First-principles data

[SCAN] AgHf2 in I4/mmm, at 1.5 GPa: electronic density of states near the Fermi level (within about 0.2 eV) = 0.365 states/eV per atom, Fermi velocity averaged over the Fermi surface = 5.077 10⁵ m/s
[HSE06@PBE] Sr3MgNb2O9 in P-3m1: calculated minimum direct energy gap = 4.891 eV
[PBE] MnMoO6Sr2 in Fm-3m, at 4.5 GPa (remark: doubtful): net magnetic moment μ = 0.1 μB/atom
[vdW-DF-cx] beta-N4Si3: calculated minimum direct energy gap = 4.330 eV [measured: N4Si3 (cubic spinel, Fd-3m): band gap 4.8 eV (powder, soft X-ray absorption and emission spectroscopy)]
[PBEsol] Hf2N2S in P-3m1: C13 = 104.2 GPa, C33 = 281.5 GPa, C44 = 103.4 GPa, Poisson's ratio (Hill) = 0.290, speed of sound (longitudinal, polycrystalline) = 5.475 km/s, isotropic aggregate VS = 2.976 km/s
[PBE] In2LaSn in P4/mmm, under biaxial strain of +0.5% in the (110) plane: V/N = 28 Å³ per atom
[r²SCAN+rVV10] FeP in Pnma, using the FeAs cell parameters: net magnetic moment μ = 0.0 μB/atom
[optB88-vdW] AsI2InPb in P-6m2: ΔHf = -0.5 eV atom⁻¹
[r²SCAN+D3(BJ)] ordered WS1.2Se0.8 in Cm, under biaxial strain of -0.8% in the (001) plane: mh* (harmonic average over directions) = 0.716 m_0, strain energy = 1.101 meV/atom, average in-plane normal stress (+ tensile, − compressive) = -1.120 GPa
[PBEsol] Ag4CoFe3Pt4 in Pmm2: net magnetic moment μ = 1.1 μB/atom
[PBE] AlCuNiTi in P4mm, under biaxial strain of -1.2% in the (001) plane (remark: doubtful): net magnetic moment μ = 0.2 μB/atom
[MACE-MPA-0+D3(BJ) (machine-learned potential)] NiSnZr half-Heusler: V/N = 19 Å³ per atom [measured: volume 18.91 Å³/atom (diffraction)]
[PET-OMat-S+D3(BJ) (machine-learned potential)] WMo2S4Se2 in Cm, -1.5% uniaxial strain along [010]: V/N = 18 Å³ per atom
[PBEsol] Hf2O9Sr3Zr in P4/mmm, under biaxial strain of -0.75% in the (110) plane: strain energy = 1.738 meV/atom, average in-plane normal stress (+ tensile, − compressive) = -2.524 GPa
[LDA] AlInS3 in R32: softest optical mode frequency at q = 0 (negative if unstable) = 87.88 cm⁻¹
[PET-MAD-S 1.6 (machine-learned potential)] CSi3 in P3m1: softest optical mode frequency at q = 0 (negative if unstable) = 157.9 cm⁻¹
[LDA] HfS6Zr2 in P-3m1, under biaxial strain of -1.2% in the (10-10) plane: strain energy = 3.156 meV/atom, average in-plane normal stress (+ tensile, − compressive) = -2.279 GPa
[EAM (force field)] AgAlCo in P3m1: modulus of rigidity (Hill average) = 46.48 GPa, Young's modulus (Voigt–Reuss–Hill average) = 124.9 GPa, C11 = 207.4 GPa, C12 = 102.8 GPa, C13 = 90.72 GPa, C33 = 213.1 GPa
[PBE+D3(BJ)] Hf3S5Se in P3m1: C13 = 8.58 GPa, C33 = 44.64 GPa, C44 = 12.45 GPa, Poisson's ratio (Hill) = 0.212
[PET-OMat-S (machine-learned potential)] Cu3Mn3Sn2 in P4mm: softest optical mode frequency at q = 0 (negative if unstable) = 94.43 cm⁻¹
[PBEsol] Ge2NiPd in Pmn21: V/N = 15 Å³ per atom
[PBEsol] Bi3K5Sr2 in I4/mmm: modulus of rigidity (Hill average) = 9.30 GPa, Young's modulus (Voigt–Reuss–Hill average) = 23.15 GPa, C11 = 28.32 GPa, C12 = 10.45 GPa, C13 = 9.20 GPa, C33 = 22.76 GPa
[PBEsol] Cs2Ca2Cl5Br in Cmmm: lattice parameter a = 10.70 Å, b-axis lattice constant = 11.03 Å, cell length c = 5.351 Å, ρ = 3.171 g/cm³, mean NN distance = 2.908 Å
[rev-vdW-DF2] ordered WS0.5Se1.5 in C2/m (remark: doubtful): electron effective mass m* = 0.50 m_0